According to r2SCAN+rVV10, the EuNi₂Sb₂(1 0 3) surface [#139] has a surface energy per unit area of 0.78 J/m2.

At the r2SCAN+rVV10 level, the BaCu₂Te₂(1 0 1) surface [#62] shows a surface energy per unit area of 0.63 J/m2.

According to r²SCAN, Er₂Cu₁₁Ga₆ [#166] has a bulk elastic modulus of 124 GPa.

Experiment gives Sb2Se3 (Pnma) a bulk modulus of 30 GPa (powder, pressure-volume equation of state). According to r2SCAN+rVV10, Sb₂Se₃ [#14] has a bulk elastic modulus of 20 GPa.

Measurements on Ca3Si2O7 (P21/c) find a formation enthalpy of -3949 kJ/mol (rankinite, 298.15 K). At the r²SCAN level, rankinite (Ca₃Si₂O₇) shows a heat of formation of -3.30 eV per atom.

According to G0W0 from r2SCAN, AlNbO₄ [#60] has an offset of the lowest direct bandgap above the fundamental bandgap in one-shot GW before excitonic corrections of 0.20 eV.

At the r2SCAN+rVV10 level, MgTi₄N₅ [#12] shows a net magnetic moment μ of 0.00 μ_B/atom.

According to r²SCAN, a neutral N vacancy in La₃Rh₂B₂N₃ [#139] has a M_tot(with vacancy) − M_tot(pristine) of 0.95 μB.

At the r²SCAN level, the CaFe₃O₅(1 3 1) surface [#63] shows a surface energy per unit area of 0.94 J/m2.

According to r2SCAN+rVV10, against HSE06's band edges, a substitutional Bi impurity at the Ge site in GeSe₂ [#43] has an energy of the defect's acceptor level (E_VBM = 0) of 1.06 eV, a distance of the deepest charge transition level from the closer band edge of 1.06 eV, a defect luminescence band maximum of 1.11 eV and a classical energy barrier to non-radiative capture at the defect of 1.01 eV.

According to r²SCAN, a neutral Ta vacancy in YTa₃O₉ [#11] has a M_tot(with vacancy) − M_tot(pristine) of 1 μB.

According to r²SCAN, Sc₇In₈NbF₄₈ [#148] has an average volume per atom of 15.2 Å³/atom.

According to r2SCAN+U, Cu₃Co₃Te₂O₁₂ [#148] has a heat of formation of -1.14 eV per atom.

At the r²SCAN level, the TbFeAl(0 1 1) surface [#38] shows a surface energy per unit area of 1.28 J/m2.

At the r²SCAN level, interstitial H in Nb₄NiSi [#124] shows an E_bind (single H interstitial) of 0.41 eV, a relaxation volume of one H interstitial of 2.8 Å^3 and a ΔM_tot of the cell on adding one H atom of 0.00 μB.

At the r²SCAN level, DyAgO₂ [#166] shows an average volume per atom of 16.5 Å³/atom.